Computed values

manganese ditelluride (MnTe2) (space group P-3m1, trigonal) was studied in PBEsol+DMFT, where its largest lasting magnetic moment of any d shell in the paramagnetic regime equals 3.293 Bohr magnetons and its largest instantaneous d-electron local moment equals 3.493 Bohr magnetons. A (010) slab of Rb2CaSn2Se4 (space group C2/m, monoclinic) (film 8.3 angstroms in thickness) was studied in r²SCAN, where its calculated minimum direct band gap equals 1.398 eV. Within HSE06, the (110) surface of NiSbTe (space group P213) (8.9 Å film) is found to have a WF of 4.57 eV. Within SevenNet-l3i5 (machine-learned potential), In3ScO6 (space group R-3, rhombohedral) is found to have a mean atomic volume of 13.3 A^3/atom. MgSc4Zr (space group P4/mmm, tetragonal) was studied in PBEsol (remark: without LO-TO splitting), where its highest-frequency Γ mode without LO–TO splitting equals 240 cm-1. The neutral point defect Hf(Rh) in HfMnIrRh (space group F-43m, cubic) (32-atom supercell, referenced to the pure elements) was studied in r²SCAN, where its formation energy E_f equals 2.51 eV. An atomically thin sheet of copper(II) tetracyanoborate (CuB2C8N8) (space group C2/m, monoclinic) (2-layer slab) was studied in rVV10, where its effective mass of electrons equals 8.89 m₀. Within HSE06, the neutral point defect Si(Co) in CoPdSi4 (space group R-3m, rhombohedral) (24-atom supercell) is found to have a DOS within ~0.4 eV of E_F of 0.218 states/eV per atom. Zn15CdS10Te6 (space group Cm) (close pair) was studied in r²SCAN, where its pair binding energy (negative = bound) equals -0.016 eV. Within PBEsol, Pb substituting for Na (next to 3 F and 3 O) in Na2BSO4F3 (space group P-1) (1 in 8) is found to have a lattice parameter a of 6.911 Å, a cell length b of 6.788 Å, a length of lattice vector c of 6.721 Å, an average distance from the impurity site to the 6 nearest atoms of 2.734 Å and a relative change in volume per atom of 9.320 %. The point defect B(P) in MnP-type tungsten phosphide (space group Pnma, orthorhombic) (1 in every 16 substituted) was studied in PBEsol, where its DOS within ~0.4 eV of E_F equals 0.439 states/eV per atom. When Ba2BiTaO6 (R-3) is measured, the band gap is 3.2 eV (film, 40 nm, optical absorption). Within HISS, the point defect Li(Bi) in Ba2BiTaO6 (space group C2/m, monoclinic) (1 in every 4 substituted) (remark: doubtful) is found to have a calculated widest band gap in the vicinity of the Fermi level of 1.922 eV. Within r²SCAN, the point defect Fe(Ga) in MAX-phase niobium gallium carbide (dopant: Fe, 12.5%) (remark: doubtful) is found to have a total spin magnetic moment of the cell of 2.796 Bohr magnetons. Within DD-r²SCANH, the point defect Pt(Ta) in wolframite-type indium tantalate (dopant: Pt, 25%) is found to have a calculated widest band gap in the vicinity of the Fermi level of 2.314 eV, a calculated energy gap between occupied and unoccupied states of 1.985 eV, a total spin magnetic moment of the cell of 1 Bohr magnetons and a maximum site-projected spin moment of 0.392 Bohr magnetons. The point defect Ga(Si) (site 3 of 3) in Ti3Ta3Si4 (space group C2, monoclinic) (1 in every 12 substituted) was studied in r²SCAN, where its lattice parameter a equals 9.431 Å, its cell length b equals 9.497 Å, its length of lattice vector c equals 3.434 Å, its average distance from the impurity site to the 9 nearest atoms equals 2.632 Å and its relative change in volume per atom equals 0.451 %. Within HSE06, a (010) slab of Ba3In4Ge2 (space group C2/m, monoclinic) (film 4.8 angstroms in thickness) (remark: doubtful: it includes the strain energy of another functional's geometry) is found to have a specific surface energy of 0.63 J m⁻². Within PBEsol, the (100) surface of SrAu3Sn2 (space group C2/m) (8.3 Å film) is found to have a WF of 4.00 eV. The point defect N(O) (next to 1 Cd, 2 Mg and 1 Sn) in Mg3CdSn2O8 (space group Imm2, orthorhombic) (1 in every 16 substituted) was studied in PBEsol+D3 (remark: doubtful), where its calculated widest band gap in the vicinity of the Fermi level equals 0.524 eV. Within PBEsol, a vanadium atom occupying a Ni lattice site in L12 Ni3Sn (space group Pm-3m, cubic) (1 in every 24 substituted) is found to have a DOS within ~0.4 eV of E_F of 0.736 states/eV per atom, a spin polarization near E_F of 2.23 %, a total spin magnetic moment of the cell of 2.122 Bohr magnetons and a maximum site-projected spin moment of 0.994 Bohr magnetons. The neutral point defect H(i) in Cd7HgSe7Te (space group P3m1, trigonal) (48-atom supercell) was studied in HSE06, where its calculated widest band gap in the vicinity of the Fermi level equals 0.890 eV and its calculated energy gap between occupied and unoccupied states equals 0.000 eV. Within LDA, a (10-10) slab of CaAg2Ga (space group R-3m, rhombohedral) (film 7.8 angstroms in thickness) is found to have a DOS within ~0.2 eV of E_F of 0.567 states/eV per atom. A neutral Y-on-Ga antisite (8-fold site) in Y2Pt4InGa3 (space group P-4m2) (30-atom cell, from the pure elements) was studied in MACE-MPA-0 (machine-learned potential), where its formation energy E_f equals 0.13 eV. A neutral O vacancy (next to 2 Fe) in TaFe2Pb3O9 (space group P-3m1) (30-atom cell, from the pure elements) was studied in r²SCAN, where its formation energy E_f equals 1.64 eV. LaYSbO4I (space group I4/mmm, tetragonal) was studied in HSE06, where its calculated band gap E_g equals 2.71 eV. The neutral point defect Vac(Fe) in YFe2BSi (space group I4mm, tetragonal) (25-atom supercell) was studied in r²SCAN, where its average outward displacement of the defect's nearest neighbors equals -0.059 Å and its max. displacement of host atoms equals 0.330 Å. Within HSE06, the point defect Sn(As) in Ga3PAsSb (space group P-4m2, tetragonal) (1 in every 4 substituted) (remark: doubtful) is found to have a total spin magnetic moment of the cell of 0.250 Bohr magnetons and a maximum site-projected spin moment of 0.059 Bohr magnetons. Na2LaSbTeS3 (space group Pm, monoclinic) was studied in PBEsol, where its mean atomic volume equals 25.7 A^3/atom. A film with its surfaces parallel to the (100) planes of TiCo2Al (about 9 Å thick, orientation given in the ordered crystal's axes, with nickel in place of the outermost aluminum) was studied in PBEsol (remark: doubtful: the cells may be in different spin or electronic states, so their differences needn't come from the stated change), where its magnetization M equals 0.19 μB/atom. Within HSE06, Ti2WCo9 (space group R3m, rhombohedral) is found to have a DOS within ~0.4 eV of E_F of 0.382 states/eV per atom. zirconium tritelluride (ZrTe3) (space group P21/m, monoclinic) was studied in rev-vdW-DF2, where its DOS within ~0.4 eV of E_F equals 0.356 states/eV per atom. A (100) slab of AgIn8 (space group I4/mmm, tetragonal) (film 19.6 angstroms in thickness) was studied in LDA, where its DOS within ~0.2 eV of E_F equals 0.415 states/eV per atom. The neutral point defect Vac(B) in neptunium diboride (NpB2) (space group P6/mmm, hexagonal) (24-atom supercell) was studied in OFR2, where its DOS within ~0.4 eV of E_F equals 0.931 states/eV per atom, its total spin magnetic moment of the cell equals 0.001 Bohr magnetons and its maximum site-projected spin moment equals 2.005 Bohr magnetons.